DFT results

TiNbCo6 (P4/mmm) was studied in LDA (remark: doubtful: it includes the strain energy of another functional's geometry), where its energy of formation equals -0.31 eV/atom. Within MACE-MPA-0 (machine-learned potential), Fe3Co4Pt (#65) is found to have an energy of formation of -0.04 eV/atom. Within PET-OMat-S (machine-learned potential), In7AlSb7As (#6) is found to have an energy of formation of -0.12 eV/atom. Within r²SCAN, HfSnO4 (P-4m2) (remark: doubtful: it includes the strain energy of another functional's geometry) is found to have an energy of formation of -2.79 eV/atom. PtIrSi (#216) was studied in PBEsol, where its energy of formation equals -0.03 eV/atom. La2ScAlO6 (#127) was studied in SevenNet-l3i5 (machine-learned potential), where its energy of formation equals -3.38 eV/atom. Within PBE, B5P4Sb (#44) is found to have an energy of formation of -0.19 eV/atom. 10H-zinc sulfide (started as P63mc) was studied in PET-OMat-S (machine-learned potential), where its energy of formation equals -0.82 eV/atom. Measurements on ZnS (sphalerite, F-43m) find a formation enthalpy of -206 kJ/mol (298 K). MoWSe4 (P-3m1) was studied in LDA (remark: doubtful: it includes the strain energy of another functional's geometry), where its energy of formation equals -0.61 eV/atom. barium monosilicide (#63) was studied in PBEsol, where its energy of formation equals -0.47 eV/atom. Measurements on it find a formation enthalpy of -100 kJ/mol (give or take 0.03, by Knudsen effusion). Within vdW-DF-cx, Sb2Se2Te (#160) (remark: doubtful: it includes the strain energy of another functional's geometry) is found to have an energy of formation of -0.24 eV/atom. Within MACE-MPA-0 (machine-learned potential), a 2D sheet of Mn2SeTe (remark: not the ground state) is found to have an energy of formation of -0.22 eV/atom.